Measurements on CdSe (P63mc) find a shear modulus of 15.3 GPa, a Young's modulus of 50 GPa, a C11 of 74.1 GPa, a C12 of 46.1 GPa and a C13 of 39.3 GPa (hexagonal, point group 6mm, single crystal). DFT (LDA) predicts that wurtzite CdSe (space group P63mc) has a polycrystalline shear modulus in the Voigt-Reuss-Hill approximation of 15.04 GPa, a polycrystalline Young's modulus (Hill) of 41.53 GPa, an elastic constant C11 of 79.19 GPa, an elastic constant C12 of 51.16 GPa and an elastic constant C13 of 43.41 GPa.
DFT-PBE gives Ba4Cu2O3S3 (space group Cm) a lattice parameter a of 15.63 Å, a cell length b of 4.004 Å, a unit-cell edge length c of 8.965 Å, a crystallographic density Dx of 5.095 g/cm³, a mean distance to the closest neighbouring atom of 2.342 Å and a lattice angle β of the conventional cell of 107.5 °.
DFT-r2SCAN gives Ti6NbN7 (space group R-3m) (-0.75% uniaxial strain along [0001]) a density of states within about 0.4 eV of the Fermi energy of 0.419 states/eV per atom.
WC predicts that Ga2InN3 (space group R3) (-0.8% uniaxial strain along [0001]) has a computed band gap of 0.88 eV.
DFT (LDA) gives Cr2S3 (space group R-3) (+2.4% uniaxial strain along [0001]) a magnetic moment of 0.00 μ_B/atom.
DFT-PBE predicts that CdZnS2 (space group P3m1) (-1.5% biaxial strain in the (0001) plane) has a lattice parameter a of 3.947 Å, a unit-cell edge length c of 20.07 Å, a crystallographic density Dx of 4.450 g/cm³, a mean distance to the closest neighbouring atom of 2.411 Å, a smallest first-neighbour distance of sulfur of 2.342 Å and a maximum first-shell bond length around sulfur of 2.547 Å.
DFT-PBEsol predicts that CsCl-type SiCo has a magnetic moment of 0.24 μ_B/atom.
DFT-PBEsol gives a two-dimensional crystal of Sb2Se2Te a direction-averaged hole mass mh (harmonic mean) of 0.453 m_0.
Experiment gives Al0.5In0.5N (alloy, wurtzite, P63mc) an optical gap of 2.56 eV (film, sputtered on sapphire, degenerate n-type 10^20-10^21 cm-3, Burstein-Moss shifted). HSE06@PBE gives InAlN2 (space group Cm) (+0.8% biaxial strain in the (001) plane) a computed min. direct gap of 2.212 eV.
Measurements on MgO (Fm-3m) find a volume of 9.34 Å³/atom (diffraction). rSCAN predicts that MgO (space group F-43m) has a cell volume per atom of 11.9 Å3/atom.
r2SCAN+rVV10 predicts that Al5As4Sb (space group I-4m2) (+0.5% biaxial strain in the (001) plane) has a computed min. direct gap of 1.484 eV.
DFT-PBEsol predicts that a two-dimensional crystal of ZrSSe has a mean distance to the closest neighbouring atom of 2.606 Å, a thickness d from the bottommost to the topmost atom of 3.244 Å, a lattice parameter a of 3.584 Å and an average of the 6 shortest interatomic distances from the Zr site of 2.631 Å.
PET-OMAD-S (machine-learned potential) gives GeTiO4 (space group P-421m) (-0.8% biaxial strain in the (001) plane) an E(ε) − E(0) of 1.331 meV/atom and a direction-averaged in-plane stress σip (positive for tension) of -2.734 GPa.
DFT-PBE predicts that Mn4Ir7P6 (space group I4/mmm) has a ΔEf of -0.34 eV atom⁻¹.
DFT-PBEsol gives SnSiO4 (space group P21) (+5.4% shear strain between [100] and [010]) a CBM effective mass of 0.53 m_0.
PET-OMat-S (machine-learned potential) predicts that Ga6PAs5 (space group P3m1) has a cell volume per atom of 23.3 Å3/atom.
DFT-PBEsol gives rutile-type CaBr2 (space group P42/mnm) (-2% uniaxial strain along [110]) a computed band gap of 4.37 eV.
DFT-PBEsol gives Sc7AlN8 (space group C2/m) (+1.2% uniaxial strain along [100]) a maximum first-shell bond length around scandium of 2.301 Å and an average transverse strain of -0.257 %.
DFT-PBE predicts that TaBiSb2O10 (space group Pm) has a ΔEf of -1.43 eV atom⁻¹.
DFT-r2SCAN gives MgCd4O5 (space group Cm) a cell volume per atom of 15.3 Å3/atom.
DFT-PBEsol gives GaAl2B3N6 (space group Cm) (-3% uniaxial strain along [100]) a lattice parameter a of 10.26 Å, a cell length b of 2.842 Å, a unit-cell edge length c of 6.878 Å, a crystallographic density Dx of 4.114 g/cm³, a mean distance to the closest neighbouring atom of 1.654 Å and a smallest first-neighbour distance of gallium of 1.832 Å.
LAK predicts that KLiTa2O6 (space group Pmm2) has a computed band gap of 2.84 eV.
DFT-r2SCAN gives elpasolite Cs2NaYCl6 (on the lattice of Cs2NaLaCl6) a computed min. direct gap of 5.703 eV.
Experimentally, BiFeO3 (perovskite) has a saturation moment per atom of 0.01 μB (in a saturating field, 5 K, weak ferromagnetism of canted antiferromagnet, epitaxial film, SQUID magnetometry). DFT-PBEsol predicts that R-phase BiFeO3 (+3% biaxial strain in the (0001) plane) has a magnetic moment of 0.00 μ_B/atom.